DFT results

According to HSE06+D3, TlSnBr₂F in Imm2 has a volume of 27.3 Å³/atom.

At the r²SCAN+rVV10 level, Li₂PbGeS₄ in I-42m shows a volume of 20.6 Å³/atom.

Experiment gives Lu7Ni2Te2 (Imm2) a volume of 24.54 Å³/atom (diffraction). At the DFT-PBEsol level, Lu₇Ni₂Te₂ in Imm2 shows a volume of 23.5 Å³/atom.

In experiments on AuIn2 (Fm-3m), the volume is 22.91 Å³/atom (diffraction). At the r²SCAN+rVV10 level, AuIn₂ in Fm-3m shows a volume of 23.2 Å³/atom.

Measurements on FeAs2 (Pnnm) find a volume of 15.19 Å³/atom (diffraction). At the DFT (r2SCAN) level, FeAs₂ in Pnnm shows a volume of 15.0 Å³/atom.

According to r²SCAN+rVV10, ZrRhSb in F-43m has a volume of 20.7 Å³/atom.

According to DFT (r2SCAN), Y4AlSe2 in Cmcm has a volume of 26.4 Å³/atom.

When AgGaO2 (Pna21) is measured, the volume is 13.59 Å³/atom (293 K, diffraction). According to r²SCAN+U, alpha-AgGaO₂ has a volume of 12.0 Å³/atom.

In the lab, BaSi (Cmcm) shows a volume of 30.97 Å³/atom (diffraction). At the DFT (r2SCAN) level, BaSi in Cmcm shows a volume of 31.6 Å³/atom.

According to r²SCAN+rVV10, Cd4ZnS5 in R3m has a volume of 23.9 Å³/atom.

At the DFT (r2SCAN) level, ZrV₅C₆ in C2/m shows a volume of 9.6 Å³/atom.

At the r²SCAN0 level, Sr₇Zr₈Sb(BO₃)₁₆ in P1 shows a volume of 12.1 Å³/atom.